formula	space group	case	method	remark	theoretical electronic band gap [eV]	expt.
MgP2SnS6	C2	-	r2SCAN+rVV10	-	1.82	-
(11-20)-oriented ordered PbSe0.5Te0.5 surface	R-3m	4.4 Å film	LDA	-	1.17	bulk PbSe0.5Te0.5 (alloy, Fm-3m): band gap = 0.3 eV (300 K, optical gap)
BiSbTe3	R-3m	freestanding sheet, 3 layers	r2SCAN+D4	-	0.62	-
CdMg2O3	R3	-	r²SCAN	-	2.09	-
RuIr	R-3m	(11-20) surface, 8.0 Å film	rev-vdW-DF2	-	0.00	-
GeSi2N4	P21/m	(010) surface, 4.4 Å film	HSE06	-	1.74	-
HfZrV4H8	I-4	-	optB86b-vdW	-	0.00	-
alpha-PbO2-type titanium dioxide	-	-	revPBE	-	2.69	TiO2 (Pbcn): band gap = 3.18 eV (powder, nanostructure, valence-loss EELS and UV-VIS diffuse reflectance)
WMoSe4	Pmmn	sheet, 2 layers	HSE06@PBE	-	1.68	Mo0.5W0.5Se2 (monolayer, P63/mmc): optical gap = 1.57 eV (monolayer, 300 K, photoluminescence)
MoReS4	Pmmn	freestanding sheet, 1 layer	GGA-PBEsol	-	0.00	-
AuCuSn2	-	(10-10) film, about 8 Å thick, with Ag for the outermost Sn	PBE+D3	-	0.00	-
SnSb2S2Te2	R3m	freestanding sheet, 2 layers	HSE06	doubtful: the step to a band edge, which was taken from another method's bands, may not hold here	0.25	-